{"formula": "rock-salt ScN", "sg": "Fm-3m", "xc": "DFT (LDA)", "bulk modulus [GPa]": 229, "lab value": "bulk modulus 221 GPa (powder, synchrotron XRD in a diamond anvil cell to 53.9 GPa)"}
{"formula": "Mg2AgAuSb2", "sg": "P-4m2", "xc": "DFT-PBEsol", "bulk modulus [GPa]": 73}
{"formula": "YZr3B8", "sg": "P6/mmm", "xc": "DFT-PBEsol", "bulk modulus [GPa]": 230}
{"formula": "ordered Hg0.5Cd0.5Se0.5Te0.5", "sg": "Pmm2", "xc": "PET-OMAD-S (machine-learned potential)", "bulk modulus [GPa]": 45}